When BiSbSTe<sub>2</sub> (space group #8) is calculated with PBEsol, the atomic volume is 29.5 Å^3/atom.

We ran MACE-MPA-0 (machine-learned potential) on PtCoMg<sub>4</sub>Ba<sub>2</sub> (space group #6) and found that its shear modulus (VRH average) is 22.17 GPa, its polycrystalline Young's modulus (Hill) is 54.87 GPa, its highest Γ-point phonon frequency of the simulation cell is 272.3 1/cm, its relative energy vs. the Amm2 ordering with 67% heteroatomic pairs is 2.156 meV/atom, its Poisson's ratio (Voigt–Reuss–Hill average) is 0.237 and its polycrystalline longitudinal elastic wave velocity v<sub>l</sub> is 3.649 km/s.

We ran r2SCAN on GaPO<sub>4</sub> (space group #12) (at the lattice parameters of GaVO<sub>4</sub>) and found that its directionally averaged hole effective mass (harmonic mean) is 2.674 m_0.

We ran SOGGA on NbHfCa<sub>2</sub>Se<sub>6</sub> (space group #123) and found that its spectral reflectance at 589 nm is 36.08 %, its n at 589 nm is 2.421, its extinction coefficient k at 589 nm is 1.857, its n at 193 nm is 1.569 and its extinction coefficient k at 193 nm is 1.697.

When ZnAg<sub>2</sub>Au<sub>3</sub> (space group #65) is calculated with PET-MAD-S 1.6 (machine-learned potential), the shear modulus (VRH average) is 24.51 GPa, the polycrystalline Young's modulus (Hill) is 68.27 GPa, the Poisson's ratio (Voigt–Reuss–Hill average) is 0.393, the polycrystalline longitudinal elastic wave velocity v<sub>l</sub> is 3.128 km/s, the v<sub>t</sub> (polycrystal) is 1.316 km/s and the Debye temperature Θ<sub>D</sub> from the average sound velocity is 172.1 K.

We ran MVS on AgPtF<sub>6</sub> (space group #148) (pressurized to 4 GPa) and found that its N(E) within ~0.2 eV of E<sub>F</sub> is 1.032 states/eV per atom.

In experiments on C5H5Cl3GaN (P21/c), the volume is 14.96 Å³/atom (123 K, diffraction). When C5H5Cl3GaN (space group P21/c) is calculated with LDA, the atomic volume is 13.0 Å^3/atom.

When GaSe (space group #225) is calculated with r2SCAN, the N(E) within ~0.2 eV of E<sub>F</sub> is 0.408 states/eV per atom and the average v<sub>F</sub> is 9.795 10⁵ m/s.

We ran PET-OMAD-S (machine-learned potential) on BiCu<sub>3</sub> (space group #194) and found that its formation energy per atom is 0.14 eV per atom.

When VPt4 (space group C2/m) is calculated with PBEsol, the average Pt-site bond length (12 nearest neighbors) is 2.742 Å.

When Hf3Rh (space group Pm-3n) is calculated with r2SCAN (remark: doubtful: the cell is unstable against strain in DFT), the elastic stiffness c11 is 169.0 GPa, the elastic stiffness c12 is 135.4 GPa and the elastic stiffness c44 is -51.82 GPa.

When Cs<sub>3</sub>SO<sub>4</sub>H (space group #215) is calculated with PBEsol, the atomic volume is 23.1 Å^3/atom.

When NiIrRaSe<sub>6</sub> (space group #187) is calculated with rMS-RPBEl (remark: doubtful: the cell's symmetry or starting geometry may have kept it from a lower structure), the N(E) within ~0.2 eV of E<sub>F</sub> is 0.418 states/eV per atom.

We ran r2SCAN on DyNiSb (space group F-43m) and found that its net magnetic moment μ is 1.65 μB/atom.

When Rb<sub>2</sub>Si<sub>2</sub>Se<sub>5</sub> (space group #15) (under biaxial strain of -3.6% in the (001) plane, other dimensions fixed) is calculated with r2SCAN, the calculated band-gap energy is 2.99 eV.

Experiment gives MnB2 (P6/mmm) an ordered moment of 2.6 μB (for Mn, 77 K). When MnB<sub>2</sub> (space group #191) is calculated with LDA, the N(E) within ~0.4 eV of E<sub>F</sub> is 0.324 states/eV per atom, the maximum site-projected spin moment is 1.922 μ_B, the spin-orbit-induced magnetic anisotropy energy (positive for an easy axis) is -0.033 meV/atom, the volumetric magnetocrystalline anisotropy K<sub>mc</sub> (positive for easy axis, negative for easy plane) is -0.738 MJ/m³ and the local orbital moment on the most magnetic species is 0.007 μ_B.

We ran PBEsol on Pt<sub>6</sub>CrAs (space group #123) and found that its mass per unit volume is 18.03 g/cm³, its avg. NN distance r<sub>NN</sub> is 2.733 Å, its a is 3.884 Å, its lattice parameter c is 7.921 Å and its average As-site bond length (12 nearest neighbors) is 2.794 Å.

We ran PET-MAD-S 1.6 (machine-learned potential) on Al<sub>5</sub>Ti<sub>4</sub>Ir (space group #123) and found that its formation energy per atom is -0.56 eV per atom.

When Ag<sub>3</sub>CuTi<sub>4</sub>Zr<sub>4</sub> (space group #8) ((010) in-plane biaxial strain of +3%) is calculated with PBEsol, the calculated band-gap energy is 0.00 eV.

We ran GW (G0W0@PBE) on AuNaH<sub>2</sub>S<sub>2</sub> (space group #6) and found that its calculated minimum direct energy gap is 2.168 eV.

We ran PBEsol on CrRaS<sub>2</sub> (space group #129) and found that its lowest optical phonon frequency at Γ (imaginary shown as negative) is 42.39 1/cm.

We ran r2SCAN on NiPdMn (space group #12) (pressurized to 5 GPa) and found that its net magnetic moment μ is 1.63 μB/atom.

When Al<sub>7</sub>P<sub>6</sub>Sb (space group #8) (uniaxially strained by -0.75% along [010]) is calculated with DSH, the calculated band-gap energy is 1.28 eV.

When Al<sub>2</sub>Co<sub>3</sub>Nb (space group #123) is calculated with HSE06, the calculated band-gap energy is 0.00 eV.

Measurements on C28H12F4N4O2S2 (P-1) at ambient pressure find a volume of 11.58 Å³/atom (298 K, diffraction). When C<sub>28</sub>H<sub>12</sub>F<sub>4</sub>N<sub>4</sub>O<sub>2</sub>S<sub>2</sub> (space group #2) (pressurized to 2 GPa) is calculated with r²SCAN+D3(BJ)-ATM, the atomic volume is 9.9 Å^3/atom.

When LuAl2 (space group P6/mmm) is calculated with WC (remark: doubtful: it includes the strain energy of another functional's geometry), the formation energy per atom is -0.48 eV per atom.

We ran HSEsol on InNi<sub>2</sub>Gd<sub>2</sub> (space group #127) and found that its atomic volume is 19.6 Å^3/atom.

When Co<sub>8</sub>Ge (space group #139) is calculated with PBEsol, the atomic volume is 10.6 Å^3/atom.

We ran HSE06+D3(BJ) on Ta2WS4Se2 (space group P3m1) and found that its atomic volume is 19.0 Å^3/atom.

When Sn7STe6 (space group C2/m) is calculated with HSE06, the calculated minimum direct energy gap is 0.200 eV.

When Co6PdNi5 (space group Immm) is calculated with PBEsol, the net magnetic moment μ is 1.15 μB/atom.

When HgPbBaO<sub>2</sub>Cl<sub>2</sub> (space group #8) is calculated with TPSS, the electron band mass is 0.85 m_0.